DFT results

compound	symmetry	system	functional	bulk modulus [GPa]	experimental value
ordered CoTe₀.₅Se₁.₅	Pc, No. 7	-	r²SCAN	92	-
CeCd₂F₈	I4̄2m, No. 121	-	r²SCAN	96	-
Al3VO6	C2	-	r²SCAN+U	246	-
FeCrO₂(OH)₂	P2₁/c, No. 14	-	r²SCAN	185	-
RbMnCl₄	P1̄, No. 2	-	r²SCAN+U+rVV10	18	-
ReO3-type AlF₃	-	spin polarization neglected	GGA-PBE	121	AlF3 (R-3c): bulk modulus 53.06 GPa (powder, 295 K, diamond-anvil X-ray diffraction)
VSbO₄	P2₁/m, No. 11	-	r²SCAN+rVV10	28	-
rock-salt ZrN	Fm-3m	-	r²SCAN	264	bulk modulus 249 GPa (cubic rocksalt)
NdAlTeO₆	P312, No. 149	-	r²SCAN+rVV10	162	-
PtAu₇In₂	Amm2, No. 38	-	r²SCAN	140	-
GdPd₂Si	Pnma, No. 62	-	GGA-PBE	121	-
LaPtBH	P4/nmm	-	r²SCAN	116	-
WCr₆Pt	Pm3̄, No. 200	spin polarization neglected	r²SCAN	271	-
Hg₃AsO₄	P2₁/c, No. 14	-	r²SCAN+rVV10	43	-
GdYZr₃N₅	R3m, No. 160	-	r²SCAN	222	-
EuRh₂P₂	I4/mmm, No. 139	-	r²SCAN	146	-